Calculated properties

nickel thiogallate (NiGa2S4) (C2/m, monoclinic), -3% uniaxial deformation along [010]; r2SCAN+rVV10; calculated band gap E_g: 0.96 eV; vs experimental value: unstrained NiGa2S4 (trigonal layered, P-3m1): optical gap = 1.5 eV (single crystal, reflectance with Kramers-Kronig analysis)
NiCuSb2 (P-3m1, trigonal), +2% biaxial strain in (11-20), no Poisson relaxation; CHGNet 0.3.0 (machine-learned potential); lowest optical-branch frequency at the BZ center (negative for an imaginary mode): 50.06 cm⁻¹
Pt4S2Se5Te (P3m1, trigonal), +1.5% biaxial strain in (0001), no Poisson relaxation; rVV10; lowest optical-branch frequency at the BZ center (negative for an imaginary mode): 20.51 cm⁻¹
CsRbZn2P2 (P-3m1, trigonal); DFT-r2SCAN; directionally averaged hole effective mass (harmonic mean): 0.219 m0
RhNi2Al3 (P4/mmm, tetragonal); DFT (LDA); density of electronic states g(E) within roughly 0.2 eV on either side of the Fermi level: 0.368 states/eV per atom
SrCuZnGa (R3m, rhombohedral); PET-OMat-S (machine-learned potential) (remark: without LO-TO splitting); ω_max(Γ): 198 cm⁻¹
Ta2RhNiCu2Al2 (P-4m2, tetragonal); DFT-PBEsol; elastic stiffness constant C33: 229.2 GPa; elastic stiffness constant C44: 96.17 GPa; Poisson's ratio (Voigt–Reuss–Hill average): 0.381; longitudinal wave speed c_L in a polycrystal: 5.039 km s⁻¹; polycrystalline shear wave velocity: 2.209 km s⁻¹; Debye temperature from elastic wave velocities: 309.6 K
LaCuO2 (Pmma, orthorhombic); DFT-PBEsol; atomic volume: 15.7 Å³ per atom; vs experimental value: LaCuO2 (R-3m): volume = 18.10 Å³/atom (diffraction)
CoPtH6 (R-3, rhombohedral); DFT (LDA); density of electronic states g(E) within roughly 0.2 eV on either side of the Fermi level: 0.239 states/eV per atom; spin polarization near the Fermi level: -18.65 %; maximum local spin moment: 0.627 μ_B
Tl2SBr3Cl3 (Fmm2, orthorhombic); DFT-PBEsol; atomic volume: 26.6 Å³ per atom
Sr3CaAu (Pm-3m); rSCAN; atomic volume: 46.9 Å³ per atom
Mg2HgPb (Fm-3m, cubic); DFT-r2SCAN; lowest optical-branch frequency at the BZ center (negative for an imaginary mode): 56.01 cm⁻¹
Zn2AsN3 (Cmc2_1, orthorhombic); PET-OMAD-S (machine-learned potential) (remark: without LO-TO splitting); ω_max(Γ): 781 cm⁻¹
Ca2Nb2O7 (C2/m); DFT-r2SCAN; cell length a: 6.792 Å; cell length b: 9.643 Å; unit-cell edge length c: 5.472 Å; crystallographic density D_x: 3.569 g/cm3; average nearest-neighbor distance: 1.936 Å; β angle of the conventional unit cell: 101.0 degrees; vs experimental value: Ca2Nb2O7 (P21): density = 4.39 g/cm³
Sc7AlN8 (P4/mmm); DFT-r2SCAN; directionally averaged hole effective mass (harmonic mean): 0.351 m0
SnGeBi2Te5 (R3m, rhombohedral), uniaxial ε_[1-100] = +2.4%, ε_⊥ = 0; DFT-HSE06; calculated band gap E_g: 0.29 eV
tin ditelluride (SnTe2) (R-3m, rhombohedral), cell parameters taken from TiTe2; HSE06+D3(BJ); calculated band gap E_g: 0.00 eV
A15 V3Au, cell parameters taken from V3Ga; optB88-vdW; magnetic moment: 0.09 μB/atom
GeGaAsSe (P3m1, trigonal); TM (remark: doubtful: it includes the strain energy of another functional's geometry); ΔE_f: -0.29 eV per atom
HgMgZn2SeTe3 (Pm); r2SCAN+D4+SOC; directionally averaged hole effective mass (harmonic mean): 0.179 m0; mixing energy relative to HgZn3SeTe3 and HgMg3SeTe3 in the Amm2 structure: 17.49 meV/atom
GaAl5P5As (Cm, monoclinic); DFT-PBEsol (remark: doubtful); electron effective mass: 0.32 m0
HfRhCuAl (F-43m); RPA@r2SCAN; ΔE_f: -0.62 eV per atom
half-Heusler lithium zinc nitride; PET-OMAD-S (machine-learned potential); G_VRH: 92.08 GPa; isotropic Young's modulus in the Voigt–Reuss–Hill (VRH) scheme: 221.2 GPa; elastic stiffness constant C11: 285.9 GPa; elastic stiffness constant C12: 41.99 GPa; elastic stiffness constant C44: 76.18 GPa; Poisson's ratio (Voigt–Reuss–Hill average): 0.201
LiMgHgSb (F-43m); DFT-PBEsol; Poisson's ratio (Voigt–Reuss–Hill average): 0.262; longitudinal wave speed c_L in a polycrystal: 3.395 km s⁻¹; polycrystalline shear wave velocity: 1.929 km s⁻¹; Debye temperature from elastic wave velocities: 230.6 K